Compound; Symmetry; Case; experiment; Method; Remark; Result
CoPtSe4; P2/m, No. 10; two-dimensional crystal, number of layers: 1; -; DFT-LDA; -; cleavage energy E_cl 0.79 J m-2
Hf3TaNb2C6; C2/m, No. 12; (010) facet, 4.8 Å thin film; -; rev-vdW-DF2; -; density of states within about 0.2 eV of the Fermi energy 0.544 states/eV per atom
Ba2Cd2As3; C2/m; -; a = 17.188, b = 4.547, c = 12.725 Å (170 K, X-ray diffraction, on the paper's own axes); r²SCAN; -; "unit cell dimension a 17.33 Å; cell length b 4.584 Å; c 12.82 Å"
YPdAuAg; I-4m2; (100) surface, 8.3 Å film; -; r2SCAN+SOC; -; E_vac − E_F 3.80 eV
TiS2; I41/amd, No. 141; -; -; GGA-PBEsol; -; "unit cell dimension a 6.812 Å; c 9.583 Å"
imiterite Ag2HgS2; -; (100) facet, 11.6 Å thin film; -; r²SCAN; -; surface energy γ 0.48 J m-2
Ga2Ge2O7; P21/c, No. 14; Bi atom occupying a Ge lattice site, on 1 of 8 sublattice sites; -; GW (G0W0@r2SCAN); doubtful; calculated largest gap near E_F 2.036 eV
ScZrRh2; Fm-3m, No. 225; -; -; GGA-PBEsol; -; E_form -0.88 eV per atom
TaPt2Si3; -; (010) thin film, film thickness ~9 Å, plane indexed on the ordered lattice; -; mBEEF; -; E_vac − E_F 4.16 eV
Ti4CO5; P-1, No. 2; neutral missing O atom (site 1 of 3), 30 atoms/cell; -; SOGGA11; -; density of states within about 0.4 eV of the Fermi energy 0.395 states/eV per atom
ZrTiSi2Te2; P4mm, No. 99; -; -; GGA-PBEsol; -; bulk modulus B_0 81 GPa
Au5Sn; R32, No. 155; Be atom occupying an Au lattice site (next to 10 Au and 2 Sn), on 1 of 20 sublattice sites; -; MACE-MPA-0 (machine-learned potential); -; substitution energy 0.26 eV
RuCo2CuAl4; I4/mmm, No. 139; -; -; HSE; -; calculated band gap E_g 0.00 eV
Hf3TiS5Se3; Cm; sheet, 2 layers; -; HSE06+D3(BJ); doubtful; ionization energy 6.44 eV
TaPt8; I4/mmm, No. 139; (001) facet, 3.9 Å thin film; -; r2SCAN+SOC; -; density of states within about 0.2 eV of the Fermi energy 0.795 states/eV per atom
Ir2Rh3Co5; P3m1, No. 156; -; -; GGA-PBEsol; -; E_form 0.07 eV per atom
Cd3HgZn2S6; P3m1, No. 156; N atom occupying a S lattice site (site 5 of 6), on 1 of 18 sublattice sites; -; HSE; doubtful; "total magnetic moment per cell 0.000 μB; maximum atom-resolved spin moment 0.000 μB"
ZrCo5; F-43m, No. 216; neutral missing Zr atom, 24-atom cell, Co-rich growth conditions; -; GAM; -; defect formation enthalpy ΔH_f 4.43 eV
InGaAl4As6; Pm, No. 6; neutral Ga-on-As antisite defect (site 5 of 6), 24 atoms/cell; -; HSE; doubtful: the moment doesn't fit the electron count, so bands are partly filled on this k-mesh; "calculated largest gap near E_F 0.605 eV; calculated energy gap between occupied and unoccupied states 0.000 eV; total magnetic moment per cell 0.501 μB; maximum atom-resolved spin moment 0.108 μB"
Cu3In2; P-3m1, No. 164; neutral missing Cu atom (11-fold site), 45-atom cell, Cu-rich growth conditions; -; GGA-PBEsol; -; defect formation enthalpy ΔH_f 0.27 eV
Li2CuO2; C2/m, No. 12; -; -; PBE0; doubtful; calculated largest gap near E_F 3.682 eV
Sr2NiPoO6; C2/m; S substituting for O (5-fold site), 1 in 18; -; r²SCAN; -; "unit cell dimension a 9.918 Å; cell length b 5.623 Å; c 5.741 Å; ⟨d_NN⟩ at the dopant site 2.118 Å; change in average atomic volume 4.256 %"
Ga3AlBAs5; Imm2, No. 44; Pb atom occupying an Al lattice site, on 1 of 5 sublattice sites; -; GGA-PBEsol; -; substitution energy 2.15 eV
SnGe4C; I-4m2; (100) surface, 7.6 Å film, hydrogen-capped; -; HSE; doubtful; EA 3.83 eV
AgCuAl6; Fm-3m, No. 225; -; -; HSE; doubtful; density of states within about 0.4 eV of the Fermi energy 0.348 states/eV per atom
BaCa2PSb; P4mm, No. 99; -; -; GGA-PBEsol; -; "arithmetic mean of the Voigt and Reuss shear moduli 11.31 GPa; Hill-averaged Young's modulus 29.94 GPa; elastic tensor component C11 61.55 GPa; elastic tensor component C12 13.31 GPa; elastic tensor component C13 23.10 GPa; elastic tensor component C33 27.74 GPa"
Ir3Rh; I4/mmm; (100) surface, 9.5 Å film; -; HSE; -; density of states within about 0.2 eV of the Fermi energy 0.798 states/eV per atom
MgCd3Se2Te2; P3m1, No. 156; Cl atom occupying a Se lattice site (site 1 of 4), on 1 of 12 sublattice sites; -; HSE; -; calculated energy gap between occupied and unoccupied states 0.000 eV
Se3S5; P1, No. 1; -; -; PBEsol+D3; doubtful: it includes the strain energy of another functional's geometry; ΔH_mix from the C2/c end members Se and S 34.08 meV atom⁻¹
Ca4PtAu; -; (001) thin film, ≈11-Å-thick layer with the outermost Ca substituted by Cd, indices in the ordered crystal's lattice basis; -; GGA-PBEsol; -; E_vac − E_F 3.07 eV
Ti4Cu3Al; P4mm, No. 99; Hf atom occupying a Ti lattice site (site 2 of 4), on 1 of 16 sublattice sites; -; HSE; -; substitution energy 0.12 eV
Pd2Ni12Ge7; P-6, No. 174; -; -; r2SCAN+rVV10; -; density of states within about 0.4 eV of the Fermi energy 0.422 states/eV per atom